{"compound": "CoSn2", "space_group": "I4/mcm", "method": "r2SCAN+rVV10", "maximum local magnetic moment [Bohr magnetons]": 0.58, "saturation magnetization [T]": 0.00, "absolute DOS spin polarization at EF [%]": 0.00, "lowest energy among non-FM spin configurations, referenced to FM [meV per magnetic atom]": -17}
{"compound": "trirutile WV₂O₆", "method": "r2SCAN", "calculated smallest direct gap [eV]": 0.24}
{"compound": "Ag₅Mg₃", "space_group": "Cmmm", "method": "Meep, on r2SCAN", "wire-grid extinction ratio (ER) at λ = 365 nm [dB]": 15.7, "pass-axis transmittance of the wire grid at 365 nm [%]": 64}
{"compound": "Cu5V2O10", "space_group": "P-1", "method": "r2SCAN+U", "calculated energy band gap [eV]": 1.4, "expt.": "Cu5V2O10 (P21/c): band gap = 2.03 eV (film, spectroscopic ellipsometry)"}
{"compound": "calcium scandium germanate (Ca₃Sc₂Ge₃O₁₂)", "space_group": "Ia-3d", "method": "r2SCAN", "shear modulus μ [GPa]": 71, "Young's modulus [GPa]": 180}
{"compound": "Mg2PN3", "space_group": "Cmc21", "method": "strained cells' stresses (r2SCAN)", "longitudinal elastic stiffness given to AMSET [GPa]": 287}
{"compound": "Zr₃GeSi", "space_group": "Cmmm", "system": "(210) face", "method": "r2SCAN", "surface energy [J/m²]": 2.0}
{"compound": "Zn₂PI", "space_group": "I-42d", "method": "strained cells' levels (r2SCAN, without spin-orbit coupling)", "hole deformation potential [eV]": 2.1}
{"compound": "GaCu₂BS₄", "space_group": "I-4", "method": "r2SCAN", "crystal density [g cm⁻³]": 4.29, "decomposition energy (negative if stable) [meV atom⁻¹]": 9, "cohesive energy per atom [eV per atom]": 4.15}
{"compound": "Sr3TiO5", "space_group": "I4/mcm", "method": "r2SCAN", "mean atomic volume [Å³/atom]": 15}
{"compound": "Mg₂TiO₅B", "space_group": "Pbam", "method": "r2SCAN", "maximum local magnetic moment [Bohr magnetons]": 0.67, "saturation magnetization [T]": 0.00, "lowest energy among non-FM spin configurations, referenced to FM [meV per magnetic atom]": -22}
{"compound": "In₂Sc₄O₉", "space_group": "P-1", "system": "gap: G0W0", "method": "derived from HSE06, and from the Bethe-Salpeter equation (on r2SCAN's bands, from G0W0's gap), with any spin-orbit correction", "first bright exciton energy with spin-orbit correction [eV]": 5.21}